Computed values

1. C15 Co2Nb, As_Co center, substitution level 1/16: r²SCAN+rVV10 energy of substitution -1.54 eV
2. Ba2ScAgO4 in P4/mmm, Cd substituting for Sc, 1 in 4: PBEsol energy of substitution 7.92 eV
3. YLa2Mg in I-4m2, (100) slab, film thickness 7.4 Å: r²SCAN+rVV10 density of states N(E) averaged over approximately EF ± 0.2 eV 1.350 states/eV per atom
4. Zn3AgAu4Ba2 in C222, Al_Zn center (4-fold site), substitution level 1/9: r2SCAN density of states N(E) averaged over approximately EF ± 0.4 eV 0.414 states/eV per atom
5. ordered Ta0.2Nb0.8Mo in P4/mmm, (110) slab, film thickness 6.8 Å: SevenNet-l3i5 (machine-learned potential) surface energy γ 2.24 J/m2
6. PtRu2Ti3 in P4/mmm, (110) slab, film thickness 6.6 Å: PBEsol E_vac − EF 4.49 eV
7. Ta3Sn in Pm-3n, Ca substituting for Sn, 1 in 8: r2SCAN density of states N(E) averaged over approximately EF ± 0.4 eV 0.887 states/eV per atom
8. lead borophosphate (PbBPO5) in P3121: HSE06 lattice constant a 6.953 Å, unit-cell edge length c 6.882 Å; vs measured: a = 6.851, c = 6.821 Å (diffraction)
9. CaMg2Co9 in R-3m, neutral Mg vacancy, 36-atom cell: PBEsol density of states N(E) averaged over approximately EF ± 0.4 eV 1.208 states/eV per atom, spin polarisation near the Fermi level -66.91 %, total spin moment ms of the cell 40.97 μB, maximum atom-resolved spin moment 1.695 μB
10. RhRu5 in C2/m, (100) slab, film thickness 9.4 Å: r2SCAN surface energy γ 3.17 J/m2
11. BaSi2 in P4332, Al substituting for Si, 1 in 32: mBEEF total spin moment ms of the cell 1 μB, maximum atom-resolved spin moment 0.082 μB
12. AuPtTi, slab cut parallel to the (001) plane, thickness t ≈ 8 Å (ordered-cell indices), Ag substitution at the outermost Au sites: LDA density of states N(E) averaged over approximately EF ± 0.2 eV 1.020 states/eV per atom
13. Zr2TiAl3 in P63/mmc: EAM (force field) lowest zone-center optical phonon frequency (negative if imaginary) 58.39 cm^-1
14. CuAg4, slab cut parallel to the (0001) plane, slab thickness ca. 11 Å, Miller indices {111} in the underlying cubic lattice, Au substitution at the outermost Ag positions: PBEsol computed band gap 0.00 eV
15. SnS in I4/m, (100) surface, 16.6 Å film: rev-vdW-DF2 ionization energy 5.29 eV; vs measured: SnS (Pnma): ionisation energy = 4.71 eV (single crystal, (100) face, XPS valence band edge and secondary electron cutoff)
16. CuTa4Te4Se4 in I-4m2, Nb_Ta center, substitution level 1/8: optPBE-vdW density of states N(E) averaged over approximately EF ± 0.4 eV 0.683 states/eV per atom
17. B2NP in P-4m2, neutral B-on-P antisite, 64-atom cell: GFN1-xTB (tight binding) computed occupied-unoccupied gap 0.000 eV
18. Mn3Fe2Co2 in R-3m, (11-20) surface, 6.1 Å film: MACE-MPA-0 (machine-learned potential) surface energy γ 2.68 J/m2
19. ordered CdS0.6Te0.4 in R3m, (11-20) slab, film thickness 4.3 Å: PET-MAD-S 1.6 (machine-learned potential) surface energy γ 0.26 J/m2
20. RbK2IrH6 in Fm-3m, neutral Rb-on-K antisite, 30-atom cell: r2SCAN average outward displacement of the defect's nearest neighbors 0.026 Å, largest atomic shift in the host crystal 0.048 Å
21. Cu2Au3Zr3 in P-62m, Hf_Zr center, substitution level 1/9: r²SCAN+SOC density of states N(E) averaged over approximately EF ± 0.4 eV 0.804 states/eV per atom
22. Ti4TaRu5 in P4/mmm, (110) surface, 8.7 Å film: HSE06 E_vac − EF 4.65 eV
23. Rb2Mo3As3 in P-6m2, neutral Mo-on-As antisite (site 1 of 2), 32-atom cell, from the pure elements: MACE-MPA-0 (machine-learned potential) E_form 4.03 eV
24. Cu8Ti in I4/mmm, (110) slab, film thickness 10.9 Å: r2SCAN density of states N(E) averaged over approximately EF ± 0.2 eV 0.699 states/eV per atom